Calculated properties

Crystal & Space group & Case & Functional & Remark & Result & lab value \\
\hline
MgZnW2O8 & P2 & at 12 GPa & PBEsol & - & computed energy band gap 3.0 eV & - \\
Ge3Si3N8 & Imm2 & +2.25% uniaxial strain along [100] & PBE & - & m$_e$* 0.38 m₀ & - \\
hexagonal-diamond Ge & P63/mmc & - & PBEsol & - & lattice parameter a 4.008 angstrom; lattice parameter c 6.602 angstrom; volumetric mass density 5.252 g/cm³; mean nearest-neighbour distance 2.458 angstrom; shortest Ge–X distance (X any atom) 2.458 angstrom & Ge (P63/mmc): a = 3.986, c = 6.577 Å (nanostructure, synchrotron X-ray diffraction); Ge (diamond, Fd-3m): density = 5.3267 g/cm³ (300 K) \\
BaLaSi$_4$ & P2/m & - & r2SCAN+D3(BJ) & - & computed energy band gap 0.0 eV & - \\
selenium & R$\bar{3}$ & - & PET-OMat-S+D3(BJ) (machine-learned potential) & - & mean atomic volume 26 Å³/atom & volume = 27.51 Å³/atom (diffraction) \\
alpha-BeCl2 & Ibam & - & LDA & - & bulk modulus B$_0$ 15 GPa & - \\
WSeO$_6$ & Pmma & - & PBE & - & mean atomic volume 15 Å³/atom & - \\
Pb2MgFeO4 & Pmmm & - & PBE & - & net spin moment 0.4 μ_B/atom & - \\
Au4In7Bi & Amm2 & - & RPBE & - & lowest zone-center optical phonon frequency (negative if imaginary) 26.85 cm^-1 & - \\
Ba2LaSbO6 & Fm-3m & - & r²SCAN & - & formation energy per atom -2.9 eV atom⁻¹ & - \\
ordered W$_{0.5}$Mo$_{0.5}$Se$_2$ & - & free-standing 2D crystal & BLYP & - & computed minimum direct band gap 1.592 eV & - \\
In$_2$AlP$_3$ & P3m1 & - & PBEsol & - & computed minimum direct band gap 1.166 eV & - \\
Li$_2$Au$_3$Cl$_6$ & C2/m & at 1.5 GPa & revTPSS & doubtful & density of electronic states g(E) within roughly 0.4 eV on either side of the Fermi level 0.366 states/eV per atom & - \\
Pb4Se3Te & C2/m & -0.75% biaxial strain in the (100) plane & PBEsol & - & energy difference ΔE with respect to the unstrained lattice 0.735 meV per atom; average in-plane normal stress (+ tensile, − compressive) -0.518 GPa & - \\
hafnium diboride & P6/mmm & fixed NbB$_2$ cell & PBE & - & computed energy band gap 0.0 eV & unstrained HfB2 (P6/mmm): band gap = 0 eV (a metal, no gap) \\
hafnium nitride & P6$_3$/mmc & initially P63/mmc & PBEsol & - & formation energy per atom -1.9 eV atom⁻¹ & HfN (Fm-3m): formation enthalpy = -374 kJ/mol (298 K) \\
cubic rubidium hexabromostannate & - & at 1 GPa & optB86b-vdW & - & computed minimum direct band gap 0.967 eV & - \\
ordered ZnS$_{0.5}$Te$_{0.5}$ & R3m & under uniaxial strain of +0.75% in the [0001] direction & PBE & - & lattice parameter a 4.104 angstrom; lattice parameter c 20.30 angstrom; volumetric mass density 4.886 g/cm³; mean nearest-neighbour distance 2.442 angstrom; smallest first-neighbour distance of zinc 2.353 angstrom; maximum distance from Zn to its first-shell neighbors 2.669 angstrom & - \\
Mg$_5$ZnO$_6$ & C2/m & - & AM05 & - & m$_e$* 0.31 m₀ & - \\
ordered TiSi$_{0.75}$Ge$_{0.25}$ & Pmmm & biaxial ε$_∥$ = -1%, (010) plane & PBEsol & - & density of electronic states g(E) within roughly 0.4 eV on either side of the Fermi level 0.616 states/eV per atom; average in-plane normal stress (+ tensile, − compressive) -2.374 GPa & - \\
In2GaP3 & Imm2 & -2.4% uniaxial strain along [001] & LDA & - & energy difference ΔE with respect to the unstrained lattice 2.962 meV per atom; uniaxial tensile stress (negative in compression) -1.659 GPa & - \\
B$_2$NP & P3m1 & - & PBEsol & - & Hill-averaged shear modulus G$_H$ 190.8 GPa; Hill-averaged Young's modulus 445.2 GPa; elastic modulus C$_{11}$ 461.2 GPa; elastic modulus C$_{13}$ 62.90 GPa; elastic modulus C$_{33}$ 664.4 GPa; elastic modulus C$_{44}$ 167.2 GPa & - \\
ordered Hf$_{0.75}$Zr$_{0.25}$N & C2/m & under uniaxial strain of -3% in the [010] direction & r²SCAN & - & lattice parameter a 10.75 angstrom; b lattice parameter 3.105 angstrom; lattice parameter c 5.597 angstrom; volumetric mass density 12.34 g/cm³; mean nearest-neighbour distance 2.235 angstrom; smallest first-neighbour distance of nitrogen 2.214 angstrom & - \\
K2NiF4-type Sr$_2$HfO$_4$ & - & - & MACE-MPA-0 (machine-learned potential) & - & mean atomic volume 16 Å³/atom & - \\
ordered MoS$_{0.5}$SeTe$_{0.5}$ & P2$_1$/m & - & HSE06@PBE & - & computed energy band gap 1.4 eV & - \\
platinum diselenide & - & free-standing 2D crystal & PBE & - & conduction band minimum below the vacuum level 4.4 eV & - \\
Ce$_2$MnN$_2$Cl$_2$ & I4/mmm & - & MACE-MPA-0 (machine-learned potential) & - & mean atomic volume 17 Å³/atom & - \\
HgScPd$_{2}$ & Fm$\bar{3}$m, cubic & constrained to the Pd$_{2}$AuHg lattice & PBE & - & computed energy band gap 0.0 eV & - \\
Al2AsP & R3m & +1.5% biaxial strain in the (11-20) plane, other dimensions held & PBE0 & - & computed energy band gap 2.6 eV & - \\
ZrMoN$_2$ & P$\bar{3}$m1 & uniaxial [0001] strain of +2%, laterally clamped & PBEsol & - & density of electronic states g(E) within roughly 0.2 eV on either side of the Fermi level 0.297 states/eV per atom; energy difference ΔE with respect to the unstrained lattice 9.228 meV per atom; uniaxial tensile stress (negative in compression) 13.65 GPa & - \\
Hf$_2$Au & I4/mmm & biaxial ε$_∥$ = +3%, (001) plane & WC & - & density of electronic states g(E) within roughly 0.2 eV on either side of the Fermi level 0.477 states/eV per atom; Fermi-surface average of v$_F$ 3.975 10⁵ m/s; energy difference ΔE with respect to the unstrained lattice 16.35 meV per atom; average in-plane normal stress (+ tensile, − compressive) 4.083 GPa & - \\
TiNbSi$_2$ & Fm$\bar{3}$m & - & PBEsol & - & volumetric mass density 5.460 g/cm³; mean nearest-neighbour distance 2.689 angstrom; lattice parameter a 6.211 angstrom; average distance from the Si site to its 8 nearest neighbors 2.689 angstrom & - \\